Simulation summary

## ScNbO4 (P2_1, No. 4)
GGA-PBE results
remark: doubtful
average electron effective mass: 2.53 mₑ

## MnFe2CoNi2 (P2/m), -0.8% uniaxial strain along [010]
GGA-PBE results
atomic volume: 11.7 Å^3/atom

## W2MoS6, 2D sheet, +4.8% uniaxial strain along a shortest lattice vector, other dimensions held
GFN1-xTB (tight binding) results
hole eff. mass (directional harmonic avg.): 0.926 mₑ
strain energy per atom: 20.38 meV per atom
2D uniaxial stress σ (positive in tension): 4.254 N/m

## In2GaN3 (P-3m1), +2.25% biaxial strain in the (10-10) plane, other dimensions held
r²SCAN results
calculated E_g^dir: 0.844 eV

## CuScO2 (R3m, No. 160)
GGA-PBEsol results
atomic volume: 12.3 Å^3/atom
lab value: CuScO2 (P63/mmc): volume = 12.79 Å³/atom (250 K, diffraction)

## Ag (Im-3m, No. 229)
r²SCAN results
average electron speed at the Fermi level: 14.41 10⁵ m/s

## TaNbP2 (Imm2, No. 44)
RPBE results
formation enthalpy: -0.95 eV per atom

## 4H-ZnS, started as P63mc (form 1)
Stillinger-Weber (force field) results
bulk elastic modulus: 80 GPa
lab value: ZnS (zincblende, F-43m): bulk modulus = 76.37 GPa

## Nb2TiWS8 (Cm, No. 8)
GGA-PBEsol results
ρ: 4.463 g/cm^3
mean nearest-neighbour (NN) spacing: 2.320 Å
unit-cell parameter a: 14.44 Å
lattice constant b: 4.794 Å
cell length c: 7.715 Å
conventional unit cell angle β: 110.2 deg

## HfCrSb2 (P-3m1, No. 164), +2% biaxial strain in the (0001) plane, other dimensions held
PET-OMat-S (machine-learned potential) results
strain energy per atom: 9.182 meV per atom
average in-plane stress (tensile positive): 3.143 GPa

## Sn3STe2 (I4/mmm, No. 139)
MACE-MPA-0 (machine-learned potential) results
elastic stiffness coefficient c44: 10.64 GPa
isotropic Poisson ratio (VRH): 0.293
polycrystalline P-wave velocity: 3.387 km s⁻¹
polycrystalline shear wave velocity: 1.833 km s⁻¹
Debye temperature from elastic wave velocities: 195.5 K

## TiPtTe4 (P2/m, No. 10), at 6 GPa
PBE+D3(BJ) results
net spin moment: 0.01 μB per atom